Computed values

Within PET-MAD-S 1.6 (machine-learned potential), CuAu-ordered copper indium disulfide (at 2 GPa) is found to have a bulk modulus of 81 GPa. Experimentally, CuInS2 (chalcopyrite, I-42d) at ambient pressure has a bulk modulus of 71.1 GPa. PbGe2SiO8 in P2 was studied in SevenNet-l3i5 (machine-learned potential), where its bulk modulus equals 168 GPa. Within PET-OMat-S (machine-learned potential), AuNa3Cl4 in #139 is found to have a bulk modulus of 29 GPa. Within PET-MAD-S 1.6 (machine-learned potential), InGa2Bi3 in P3m1 is found to have a bulk modulus of 39 GPa. Within GGA-PBEsol, AuTa in P4/mmm is found to have a bulk modulus of 219 GPa. SnHgNi2 in #187 was studied in PET-OMat-S (machine-learned potential), where its bulk modulus equals 107 GPa. SnSi5 in #156 was studied in GFN1-xTB (tight binding), where its bulk modulus equals 76 GPa. VPb2ScO6 in #123 was studied in PET-OMat-S (machine-learned potential), where its bulk modulus equals 144 GPa. α-elemental tantalum (at 2 GPa) was studied in PET-MAD-S 1.6 (machine-learned potential), where its bulk modulus equals 140 GPa. As measured, Ta (Im-3m) has a bulk modulus of 197.8 GPa (polycrystal, ultrasonic interferometry with X-ray diffraction to 12 GPa). Within EAM (force field), fcc aluminium is found to have a bulk modulus of 78 GPa. Experimentally, it has a bulk modulus of 75 GPa (293 K). Ge3Si2C in #156 was studied in GFN1-xTB (tight binding), where its bulk modulus equals 86 GPa. NiCoMn2 in #123 was studied in MACE-MPA-0 (machine-learned potential), where its bulk modulus equals 161 GPa. Within PET-OMAD-S (machine-learned potential), InB2AlN4 in #156 is found to have a bulk modulus of 219 GPa. Within GGA-PBEsol, paraelectric lithium metatantalate is found to have a bulk modulus of 158 GPa. Experimentally, LiTaO3 (trigonal, R3c) has a bulk modulus of 126.36 GPa (298 K, Hill average of measured adiabatic single-crystal elastic constants). SnTiSi2O8 in Cmmm was studied in MACE-MPA-0 (machine-learned potential), where its bulk modulus equals 233 GPa. Within PET-OMat-S (machine-learned potential), RhAgCu in P3m1 is found to have a bulk modulus of 147 GPa. O'3-sodium nickel dioxide in #12 was studied in GGA-PBE, where its bulk modulus equals 108 GPa. Measurements on it find a bulk modulus of 119.6 GPa (monoclinic Jahn-Teller distorted layered, 290 K, high-pressure neutron powder diffraction). Co2NiSi2 in #156 was studied in MACE-MPA-0 (machine-learned potential), where its bulk modulus equals 193 GPa. Within r2SCAN meta-GGA, Ba2AlTaO6 (barium aluminum tantalate) in #123 is found to have a bulk modulus of 174 GPa. Within r2SCAN meta-GGA, MgSnN2 (magnesium tin nitride) in #156 is found to have a bulk modulus of 127 GPa. Ga3In3PAs5 in #25 was studied in PET-OMat-S (machine-learned potential), where its bulk modulus equals 54 GPa. Within PET-OMat-S (machine-learned potential), In2GaN3 in P3m1 is found to have a bulk modulus of 130 GPa. Mo in Im-3m was studied in GGA-PBEsol, where its bulk modulus equals 282 GPa. Experimentally, it has a bulk modulus of 273 GPa (bcc). Within PET-OMat-S (machine-learned potential), PdLiPt3 in #11 is found to have a bulk modulus of 172 GPa. Within MACE-MPA-0 (machine-learned potential), VIrSi2 in Pmc21 is found to have a bulk modulus of 174 GPa. KAsO2 (potassium metaarsenite) in #166 was studied in MACE-MPA-0 (machine-learned potential), where its bulk modulus equals 80 GPa. wurtzite cadmium(II) telluride in #186 was studied in Stillinger-Weber (force field), where its bulk modulus equals 43 GPa. Experimentally, CdTe (cubic ZnS type, F-43m) has a bulk modulus of 42 GPa (mean cation polyhedral modulus, equals crystal's by symmetry). Within MACE-MPA-0 (machine-learned potential), Sn2ScCuO6 in #146 is found to have a bulk modulus of 131 GPa. Within GGA-PBEsol, Al2GaYN4 in #12 is found to have a bulk modulus of 206 GPa. RuCoSi4 in R-3m was studied in PET-OMat-S (machine-learned potential), where its bulk modulus equals 159 GPa. Within GGA-PBE, S (elemental sulfur) in #152 (remark: doubtful: it relaxed to a cell whose proportions differ from the given one's by over 8%) is found to have a bulk modulus of 7 GPa. Experimentally, S (Fddd) has a bulk modulus of 7.8 GPa (298 K). Within MACE-MPA-0 (machine-learned potential), InYSc8N10 in #2 is found to have a bulk modulus of 177 GPa.